First-principles data

According to r²SCAN, the (011) surface of NaPt2Ga4 (Pnma) has an E_surf of 0.86 J/m². At the HSE06 level, calcium manganese oxide (Pnma, no. 62) shows a theoretical E_gap of 2.64 eV. Experimentally, it has a band gap of 1.55 eV (onset of optical conductivity). At the r²SCAN level, a (116)-oriented surface of Pd7SnSb2 (I4/mmm, no. 139) shows an electron work function of 4.73 eV. At the r²SCAN level, TiFe5 (F-43m) (elements: metals) shows a minimum anti-site pair energy of 0.70 eV. According to DD-RSH-CAM, CsK2Ho(PO4)2 (P-3m1, no. 164) (remark: 4f levels left out) has a theoretical DD-RSH-CAM band gap of 9.38 eV. At the r²SCAN level, Zr21S8 (I4/m, no. 87) shows a heat of formation of -1.02 eV atom⁻¹. According to r²SCAN, K3SnO3(NH2) (P-1, no. 2) has a V/N of 16.1 Å^3/atom. According to HSE06, Al4B6O15 (R3) has a theoretical E_g (direct) of 7.94 eV. According to r²SCAN+U, Sr15BeCo8Nb8O48 (P1, no. 1) has a net spin moment of 0.00 μ_B/atom. At the r²SCAN+U level, a (121)-oriented surface of perovskite neodymium orthochromite shows an E_surf of 1.60 J/m². According to GW (G0W0@r²SCAN), aluminium monoxycarbide (R-3m, no. 166) (start: r²SCAN) has a theoretical E_gap of 2.30 eV. At the r²SCAN+rVV10 level, Rb2Sr(SeO3)2 (R-3m, no. 166) shows a net spin moment of 0.00 μ_B/atom. At the r²SCAN+rVV10 level, a neutral Te vacancy in AgAlTeSe (I212121) shows a change in total cell magnetization due to one vacancy of 0.00 μB. According to r²SCAN, HgCd2Te3 (Cc, no. 9) has a clamped-ion permittivity ε_∞ computed with the r2SCAN functional of 9.22. At the band alignment in G0W0 (on r²SCAN's bands) level, a (100)-oriented surface of Na3SbSe3 (P2_13, no. 198) (remark: about 0.6 eV more on a face of like energy) shows an ionization energy (G0W0) of 5.82 eV, an E_vac − E_CBM (G_0W_0) of 2.53 eV and an OER overpotential χ(O₂) supplied by the G₀W₀ valence band edge at pH 7 of 0.57 eV. At the HSE06 level, Ba3Bi2Te2S4 (R-3m, no. 166) shows a theoretical E_gap of 1.18 eV. At the r²SCAN level, BaY4Si5O17 (P2_1/m, no. 11) shows a calculated density of 4.16 g/cm³, a decomposition energy (negative if stable) of 0 meV per atom and an energy of cohesion of 6.81 eV atom⁻¹. According to r²SCAN, MgScAlO4 (R3m) has a depth of the hole polaron level of 2.18 eV and a hole self-trapping energy of 0.914 eV. At the LDA against the same structure relaxed again level, Sr4Ta2O9 (P-3c1) (compare: structure) shows a LDA energy above the lower-energy polymorph in the trial report of 46 meV per atom. According to r²SCAN, TaCo4Ni15 (P4/mmm, no. 123) (remark: the magnetic order is undecided) has a net spin moment of 0.00 μ_B/atom. According to HSE06, NaMoN2 (Pbca, no. 61) has a theoretical E_gap of 0.00 eV. At the r²SCAN level, MoAl5 (P6322) (no spin) shows a heat of formation of -0.27 eV atom⁻¹. According to r²SCAN, LaPt4Ga6 (P-6m2, no. 187) has a heat of formation of -0.84 eV atom⁻¹. According to rev-vdW-DF2, Bi2OS2 (P4/nmm, no. 129) has a net spin moment of 0.00 μ_B/atom. At the r²SCAN level, Ti3CO2 (Fddd, no. 70) shows a V/N of 9.9 Å^3/atom. According to r²SCAN, interstitial Ge in Al8Ge (I4/mmm) has a V(host + one Ge atom) − V(host) of 33.3 Å^3 and a M_tot(host cell + one Ge atom) − M_tot(host cell) of 0.00 μB. According to HSE06, vanadium(IV) oxide(B) has a theoretical E_gap of 1.22 eV. In experiments on it, the band gap is 0.6 eV (give or take 0.1, in a phase that strain holds, at an unstated temperature, by infrared spectroscopy and ellipsometry, on a twinned crystal). According to r²SCAN, Sr2Ga2F10·H2O (Cmce, no. 64) has a V/N of 12.0 Å^3/atom. In experiments on it, the volume is 12.03 Å³/atom (295 K, diffraction). According to HSE06, InAsTe3 (P2_1/m, no. 11) has a theoretical E_gap of 0.21 eV. According to HSE06, normal spinel magnesium gallium oxide has a theoretical E_g (direct) of 5.17 eV. According to r²SCAN, Sr4RhO6 (R-3c, no. 167) has a compression modulus of 105 GPa. According to r²SCAN, Cu2MgSiSeS3 (Cm, no. 8) has a V/N of 19.3 Å^3/atom.